Ag2S (space group Cmcm), -1% biaxial strain in the (001) plane / r²SCAN / average volume per atom 20.3 Å^3/atom; vs lab value: unstrained Ag2S (P21/c): volume 18.90 Å³/atom (diffraction)
ordered Hf₀.₅Zr₀.₅O₂ (space group P4̄m2), uniaxial strain ε = -0.5% along [001] / GW (G₀W₀@PBE) / calculated energy band gap 5.79 eV
Cd₃Hg₃S₅Te (space group P3m1) / Stillinger-Weber (force field) (remark: without LO-TO splitting) / maximum zone-center phonon frequency (no LO-TO splitting) 366 cm^-1
CdMnS₂ (space group Cm) / GGA-PBE / directionally averaged hole effective mass (harmonic mean) 0.239 mₑ / largest on-site spin moment 4.177 Bohr magnetons
PtAl₄ (space group C2/m), at a pressure of 10 GPa / LDA / average volume per atom 14.0 Å^3/atom
ordered Si₀.₅Ge₀.₅ (space group Pmna), (001)-plane biaxial strain: -2% / r²SCAN / E(ε) − E(0) 9.352 meV/atom / mean in-plane stress σ∥ (positive = tensile) -3.501 GPa
ordered Sn₀.₃₇₅Si₀.₆₂₅ (space group P4̄3m) / r²SCAN / directionally averaged hole effective mass (harmonic mean) 0.162 mₑ
1T-HfS2 (space group P-3m1), +1.5% shear strain between [1-100] and [0001] / GGA-PBEsol / calculated energy band gap 0.74 eV; vs lab value: unstrained HfS2 (P-3m1): band gap 2.02 eV (300 K, transmittance and thermoreflectance)
InB₅N₅Sb (space group P3m1) / optB88-vdW / formation energy -0.39 eV/atom
Ni3Pd (space group P-6m2) / r²SCAN / calculated energy band gap 0.00 eV
Lu₄Co₃Ga₁₆ (space group P4/mmm) / GGA-PBE / average volume per atom 17.1 Å^3/atom
cubic tin telluride, uniaxial strain ε = +0.8% along [110] / B3PW91 (remark: doubtful: the run may have ended in a false, metastable or unconverged electronic or spin state) / calculated energy band gap 0.00 eV; vs lab value: unstrained SnTe (NaCl type, Fm-3m): band gap 0.3 eV
scandium aluminate (ScAlO₃) (space group R3c) / SevenNet-0+D3(BJ) (machine-learned potential) (remark: without LO-TO splitting) / maximum zone-center phonon frequency (no LO-TO splitting) 716 cm^-1
MgCr₄S₆ (space group R3̄) / GGA-PBEsol / magnetization M 0.01 μB per atom
epsilon-InSe (space group P-6m2), +1% biaxial strain in the (0001) plane / PBE+D3(BJ) (remark: doubtful: the gap is so narrow that the bands may be crossed or inverted) / calculated energy band gap 0.13 eV; vs lab value: unstrained InSe (P-6m2): band gap 1.31 eV (4 K, near-band-edge photoluminescence peak)
gallium selenide (GaSe), 2D form, +1.2% in-plane biaxial strain / GGA-PBEsol / average nearest-neighbor distance ⟨dNN⟩ 2.453 Å / z_max − z_min of the atomic positions 4.739 Å / min. Se–1NN distance 2.471 Å / longest Se–neighbour distance in the first coordination sphere 2.471 Å
Sb₃AgSn (space group Cm) / GGA-PBEsol / mass density 8.076 g/cm3 / average nearest-neighbor distance ⟨dNN⟩ 3.009 Å / length of lattice vector a 5.241 Å / length of lattice vector b 3.863 Å / lattice constant c 12.03 Å / angle between the a and c axes of the conventional cell 92.39 deg
Mg₂FeO₆, 2D form / GGA-PBE (remark: doubtful: the run may have ended in a false, metastable or unconverged electronic or spin state) / density of states within about 0.2 eV of the Fermi energy 1.382 states/eV per atom / spin polarization near EF -4.06 % / largest on-site spin moment 2.215 Bohr magnetons
Ba₃Ti₂SnO₉ (space group Pmm2) / rigid-ion Morse (force field) (remark: doubtful) / average volume per atom 13.2 Å^3/atom
BaCaYBiO₆ (space group F4̄3m) / GGA-PBE (remark: doubtful) / directionally averaged hole effective mass (harmonic mean) 1.349 mₑ
Mn₃SnC (space group P4̄m2) / GGA-PBE / mass density 8.083 g/cm3 / average nearest-neighbor distance ⟨dNN⟩ 2.119 Å / length of lattice vector a 3.951 Å / lattice constant c 3.890 Å / mean bond length between the C site and its 6 nearest neighbours 1.965 Å
Co₂NiSi₆ (space group P3̄m1), at a pressure of 4 GPa / GGA-PBEsol / average volume per atom 12.3 Å^3/atom
In₃NAs₂ (space group Immm) / SCAN / average volume per atom 19.4 Å^3/atom
Sr₂Ag₂CTe (space group P6̄m2) / LDA (remark: doubtful) / density of states within about 0.2 eV of the Fermi energy 0.055 states/eV per atom